DFT results

1. Heusler GaMnCo2 (Fm-3m): r2SCAN+rVV10 magnetic moment per atom 1.09 μB per atom; vs experiment: saturation moment per atom 1.01 μB (cubic Heusler)
2. tetragonal CuNb2Zr2 (I4/mmm): PBEsol (remark: without LO-TO splitting) highest Γ-point phonon frequency 220 cm^-1
3. orthorhombic Al2ScN3 (Imm2): PBEsol ε_s 10.5
4. monoclinic PtPdBa8P2 (C2/m): optB88-vdW (remark: doubtful: it includes the strain energy of another functional's geometry) formation energy per atom -0.73 eV/atom
5. monoclinic Na2KSbSeS3 (Cm): PBEsol calculated E_g (direct) 1.777 eV
6. hexagonal FeInO3 (P63/mmc), at a pressure of 6 GPa: HSE06 (remark: not the ground state) lowest ω_opt(Γ) (< 0 if imaginary) 81.47 cm^-1
7. tetragonal ZnCuAgGeTe4 (I-4), under biaxial strain of -0.75% in the (001) plane: r²SCAN cell length a 6.084 Å, c 12.40 Å, mass density 5.932 g/cm3, ⟨d_NN⟩ 2.604 Å, shortest Te–X distance (X in the first shell) 2.554 Å, longest Te bond length in the first coordination shell 2.737 Å
8. trigonal HgCd3S2Te2 (P3m1), [0001] axis strained uniaxially by -1%: HSE06 calculated E_g (direct) 0.275 eV
9. orthorhombic Au4Cs4Se2TeS (Imm2): LDA (remark: doubtful: it relaxed to a cell whose proportions differ from the given one's by over 8%) formation energy per atom -0.69 eV/atom
10. orthorhombic Pt5Rh (Cmmm), under biaxial strain of +1.5% in the (010) plane: r²SCAN longest Pt bond length in the first coordination shell 2.811 Å, out-of-plane strain normal to (010) -1.967 %
11. tetragonal In5PtZr (P4/mmm): r²SCAN basal-plane resistivity due to electron-phonon scattering at 300 K 43.84 μΩ cm, ρ_ph(300 K) along c 88.81 μΩ cm, e-ph coupling constant 1.069, electronic mean free path at T = 300 K 3.173 nm
12. tetragonal AlInPd2 (P4/mmm): MACE-MPA-0 (machine-learned potential) average volume per atom 16.2 A^3/atom
13. Cs2KMoBrF5 (I4mm): HSE06 average volume per atom 24.5 A^3/atom
14. cubic Ga2MgSe4 (Fd-3m), fixed MgSc2Se4 cell: r²SCAN lowest ω_opt(Γ) (< 0 if imaginary) 53.95 cm^-1
15. CsNaPdH2 (I4mm): r²SCAN hole conductivity effective mass (directional harmonic mean) 0.649 mₑ
16. monoclinic Hg2Zn4Se4TeS (Cm): r²SCAN (remark: doubtful: the gap is so narrow that the bands may be inverted) hole conductivity effective mass (directional harmonic mean) 0.141 mₑ
17. orthorhombic PbSi7C2Ge6 (Imm2): HSE06 average volume per atom 18.8 A^3/atom
18. tetragonal Pd2NiTi (P4/mmm), at a pressure of 3 GPa: EAM (force field) average volume per atom 14.5 A^3/atom
19. orthorhombic Ni2Mo3Ta (Fmm2): LDA density of states within about 0.2 eV of the Fermi energy 0.998 states/eV per atom
20. tetragonal Ru2MoW (P4/mmm): SOGGA second-order elastic constant C13 269.2 GPa, second-order elastic constant C33 452.3 GPa, second-order elastic constant C44 167.8 GPa, isotropic Poisson ratio (VRH) 0.318, longitudinal sound velocity v_l (polycrystalline) 6.024 km s⁻¹, transverse elastic wave velocity in the polycrystal 3.115 km s⁻¹
21. Co2AgAl (P3m1), +1% uniaxial strain along [1-100]: SevenNet-l3i5 (machine-learned potential) lowest ω_opt(Γ) (< 0 if imaginary) 58.08 cm^-1
22. monoclinic ScGe2SbSe5 (Cm): WC (remark: doubtful: it includes the strain energy of another functional's geometry) formation energy per atom -0.61 eV/atom
23. scheelite-type VLuO4, under biaxial strain of -2.4% in the (110) plane: PBEsol calculated E_gap 2.42 eV; vs experiment: unstrained VLuO4 (I41/amd): band gap 3.87 eV (luminescence excitation spectra)
24. HfPd2Pt (P4/mmm): PET-OMAD-S (machine-learned potential) average volume per atom 15.6 A^3/atom